Computed values

Task: estimate the DFT (r2SCAN) result for La₃IrGa (space group P-1, triclinic).
Answer: modulus of rigidity (G) 12.1 GPa, E-modulus 33.2 GPa, Poisson's ratio ν 0.37, density ρ 7.71 g/cc, bulk modulus (K) 40.7 GPa and Ranganathan–Ostoja-Starzewski anisotropy index 4.5

Task: estimate the DFT (r2SCAN) result for La₄RhAu₃ (space group Pmm2, orthorhombic) (remark: metallic, and in good metals electrons carry most of the heat).
Answer: ratio of bulk modulus to shear modulus 4.07, vl 3.12 km/s, vt 1.34 km/s, average elastic wave velocity vm 1.52 km/s, Debye temperature TD 151 K and minimum lattice thermal conductivity 0.36 W/m·K

Task: estimate the DFT (r2SCAN) result for La₂RhPt₇P (space group Amm2, orthorhombic).
Answer: real part of the relative permittivity at 633 nm -4.1 and imaginary part of the relative permittivity at 633 nm 26

Q: What does r2SCAN+rVV10 give for CuInTe2 (space group R3m)?
A: The atomic volume is 29.7 Å3/atom.
Experiment gives CuInTe2 (I-42d) a volume of 29.33 Å³/atom (diffraction).